DFT results

- Ta4Co7Cu (C2/m), +0.5% biaxial strain in the (100) plane: DFT (PBEsol) V/N 12.5 Å³/atom
- Mn (I4/mmm, no. 139), at 6 GPa: DFT (PBEsol) V/N 10.2 Å³/atom; vs experiment: Mn (I-43m) at ambient pressure: volume 12.20 Å³/atom (diffraction)
- double perovskite Sr$_2$MgWO$_6$ (I4/m, no. 87): vdW-DF-C09 V/N 12.4 Å³/atom
- WSn3Te8 (P-6m2): rVV10 V/N 31.3 Å³/atom
- nevskite (BiSe) (P-3m1): PBE+D3(BJ) V/N 29.1 Å³/atom; vs experiment: BiSe (Fm-3m): volume 26.87 Å³/atom (diffraction)
- fergusonite YNbO4 (C2/c), +1.5% uniaxial strain along [001]: DFT (PBEsol) V/N 12.2 Å³/atom; vs experiment: unstrained YNbO4 (C2/c): volume 12.36 Å³/atom (diffraction)
- HfNbTi$_2$Si$_4$ (Pmm2, no. 25), at 3 GPa: PET-MAD-S 1.6 (machine-learned potential) V/N 15.4 Å³/atom
- rock-salt MgS, (001)-plane biaxial strain: -1%: DFT (PBEsol) V/N 17.1 Å³/atom; vs experiment: unstrained MgS (Fm-3m): volume 17.61 Å³/atom (diffraction)
- KRbAl$_2$Ge$_2$O$_8$ (P3, no. 143), (0001)-plane biaxial strain: +3%: DFT (r2SCAN) V/N 16.6 Å³/atom
- Nb$_3$MoO$_8$ (Cmmm, no. 65): DFT (PBEsol) (remark: doubtful) V/N 11.5 Å³/atom
- AlGaN$_2$ (P3m1, no. 156), (11$\bar{2}$0)-plane biaxial strain: -3%: PET-MAD-S 1.6 (machine-learned potential) V/N 10.5 Å³/atom
- rock-salt InN (Fm-3m): PET-MAD-S 1.6 (machine-learned potential) V/N 12.6 Å³/atom; vs experiment: InN (P63mc): volume 15.39 Å³/atom (diffraction)
- Zr$_2$Pd$_5$Zn$_5$ (Cm, no. 8), (001)-plane biaxial strain: -0.8%: PET-OMat-S (machine-learned potential) V/N 16.3 Å³/atom
- Li$_2$TaNbO$_6$ (C2, no. 5): SevenNet-l3i5 (machine-learned potential) V/N 12.7 Å³/atom
- L12 PtNi$_3$ (Pm$\bar{3}$m, no. 221), at 2 GPa: MEAM (force field) V/N 11.8 Å³/atom
- Zn$_4$SnGeSi$_2$N$_8$ (P1, no. 1), uniaxial [100] strain of -2%: SevenNet-l3i5+D3(BJ) (machine-learned potential) V/N 11.3 Å³/atom
- NbZr$_2$N$_3$ (P$\bar{3}$m1, no. 164): PET-OMAD-S (machine-learned potential) V/N 11.3 Å³/atom
- ScLuTi$_2$O$_6$ (P$\bar{3}$m1, no. 164), at 5 GPa: DFT (PBEsol) V/N 11.4 Å³/atom
- Pb$_3$ZrO$_5$ (I4/mcm, no. 140), at 6 GPa: DFT (PBEsol) V/N 14.9 Å³/atom
- Ge$_2$N$_2$O (Cmc2$_1$, no. 36), (010)-plane biaxial strain: -3%: revPBE+D3(BJ) V/N 13.0 Å³/atom; vs experiment: unstrained Ge2N2O (Cmc21): volume 13.68 Å³/atom (diffraction)
- GaAlAsSb (R3m, no. 160): PET-OMat-S (machine-learned potential) V/N 26.9 Å³/atom
- SnSiO4 (P21): DFT (PBE) V/N 16.6 Å³/atom
- Si$_7$C (P$\bar{4}$3m, no. 215): DFT (PBEsol) V/N 17.2 Å³/atom
- Ag2CoSn (Fm-3m): DFT-LDA V/N 15.7 Å³/atom